Computed values

When Na₂HCl in P4/mmm is calculated with PBEsol, the computed band gap is 3.2 eV. When Pd₃Ni₃Ag₂AuGa₆ in R3 is calculated with HSE06, the computed band gap is 0.0 eV. We ran r2SCAN on ordered PbSe₀.₈Te₀.₂ in P6₃/mmc and found that its computed band gap is 1.2 eV. When C₇H₄Br₂S in P2₁/m is calculated with LDA, the computed band gap is 1.1 eV. When sodium tin trichloride in Pm (on the lattice of CuSnCl3) is calculated with PBEsol, the computed band gap is 2.6 eV. We ran PBEsol on AgCdGaTe₂Se in Cc (remark: doubtful: the gap is so narrow that the bands may be crossed or inverted) and found that its computed band gap is 0.1 eV. When WPd₂NiGe₂ in P4̄m2 (at 12 GPa) is calculated with LDA, the computed band gap is 0.0 eV. When cesium zirconium iodide in Fm3̄m (on the lattice of Cs2UI6) is calculated with LDA+U, the computed band gap is 1.7 eV. When C₂H₈FN₄O₄P in Cc (-0.5% uniaxial strain along [001]) is calculated with HSE06+D3, the computed band gap is 6.7 eV. We ran HISS on MnCoC₂ in Amm2 (at 6 GPa) and found that its computed band gap is 0.0 eV. In the lab, unstrained TeO3 (VF3-type rhombohedral (phase I, beta-TeO3), R-3c) shows a band gap of 3.25 eV (powder). We ran PBEsol on beta-tellurium trioxide (+6.75% shear strain between [1-100] and [11-20]) and found that its computed band gap is 1.2 eV. When NiCu6 in C2/m (-0.75% uniaxial strain along [010]) is calculated with HSE06, the computed band gap is 0.0 eV.